1. Ge2Sb2S5 (No. 164), free-standing 2D crystal, 1 monolayer: HSE06@PBE calculated smallest direct gap 0.969 eV
2. (111) OsMg2H6 surface (No. 225), thickness t = 3.8 Å: HSE06@PBE calculated smallest direct gap 5.061 eV
3. (11-20) Zn2MgO3 surface (No. 156), thickness t = 9.8 Å: PBE calculated smallest direct gap 1.642 eV [lab value: Zn2MgO3 (alloy, P63mc): band gap 3.99 eV (film, optical transmission)]
4. AgInTe2 (I-42d), (110) surface, 6.8 Å film: r2SCAN calculated smallest direct gap 1.469 eV [lab value: bulk AgInTe2 (I-42d): smallest direct gap 1.12 eV (300 K, absorption)]
5. LiCuS (P63/mmc): B3LYP calculated smallest direct gap 2.510 eV
6. MoWS3Se (No. 6), free-standing 2D crystal, 3 monolayers: HSEsol calculated smallest direct gap 1.347 eV
7. MgO (No. 225): WC calculated smallest direct gap 4.367 eV [lab value: band gap 8.0 eV (NaCl type)]
8. Al6As5P (Cm), (010) surface, 6.0 Å film: HSE06@PBE calculated smallest direct gap 1.070 eV
9. MgHgZnS3 (P3m1): PBE calculated smallest direct gap 0.980 eV
10. BiAgAsI (No. 160): HSE06+D3(BJ) calculated smallest direct gap 1.069 eV
11. (010) β-PtI2 surface (No. 14), thickness t = 8.5 Å: RPBE calculated smallest direct gap 0.743 eV
12. herzenbergite (SnS), (110)-oriented surface, thickness t = 7.6 Å: HSEsol calculated smallest direct gap 1.568 eV [lab value: bulk SnS (orthorhombic, Pnma): smallest direct gap 1.3 eV]
13. monoclinic InSe, free-standing 2D crystal, 1 monolayer: HSE06@PBE calculated smallest direct gap 2.678 eV [lab value: bulk InSe (layered): smallest direct gap 1.42 eV (optical)]
14. Sc2YN3 (No. 71): RPBE (remark: doubtful: the gap is so narrow that the bands may be crossed or inverted) calculated smallest direct gap 0.568 eV
15. SnSSe (No. 12), free-standing 2D crystal, 2 monolayers: LDA calculated smallest direct gap 0.926 eV
16. B2NAs (C2/m), (010) surface, 5.3 Å film: r2SCAN calculated smallest direct gap 0.570 eV
17. CaAsTe3 (No. 148): LDA calculated smallest direct gap 0.769 eV
18. (11-20) wurtzite ZnS surface (No. 186), thickness t = 7.7 Å: r2SCAN calculated smallest direct gap 3.255 eV [lab value: bulk ZnS (2H, P63mc): band gap 3.91 eV (2 K, gap at Gamma)]
19. (110) rutile TiO2 surface, thickness t = 6.5 Å: r2SCANh calculated smallest direct gap 3.706 eV [lab value: bulk TiO2 (rutile, P42/mnm): smallest direct gap 3.2 eV]
20. SnGeSTe (R3m), (11-20) surface, 8.2 Å film: PBEsol calculated smallest direct gap 0.758 eV
21. cassiterite (SnO2): LDA calculated smallest direct gap 0.719 eV [lab value: band gap 3.7 eV (rutile)]
22. (001) rock-salt GaN surface (No. 225), thickness t = 10.7 Å: HSE06 calculated smallest direct gap 2.694 eV [lab value: bulk GaN (P63mc): band gap 3.4 eV (bulk)]
23. (11-20) AlGa2P3 surface (No. 156), thickness t = 3.8 Å: WC calculated smallest direct gap 2.113 eV
24. (11-20) ZnHgS2 surface (No. 156), thickness t = 7.9 Å: HSEsol calculated smallest direct gap 2.483 eV
25. CdZn2Se3 (P3m1): HSE06@PBE calculated smallest direct gap 1.547 eV
26. (010) ScKBr4 surface (No. 65), thickness t = 21.2 Å: HSE06 calculated smallest direct gap 3.759 eV
27. In2SeS (No. 164): PBE+D3 calculated smallest direct gap 0.575 eV
28. (11-20) Li2ClBr surface (No. 156), thickness t = 16.0 Å: HSE06 calculated smallest direct gap 6.483 eV
29. (11-20) AlScN2 surface (No. 156), thickness t = 6.7 Å: PBE calculated smallest direct gap 2.400 eV
30. HfSnS4 (Imma), (110) surface, 5.2 Å film: PBE0@PBE calculated smallest direct gap 3.028 eV
31. BeSnP2, (110) film, about 10 Å thick (on the ordered crystal's own axes), with As for the outermost P: PBEsol calculated smallest direct gap 0.431 eV
32. Zn2MgTe3, slab model of the (100) surface, approximately 11 Å thick, {110} in cubic notation, with selenium replacing the outermost tellurium: PBEsol calculated smallest direct gap 1.558 eV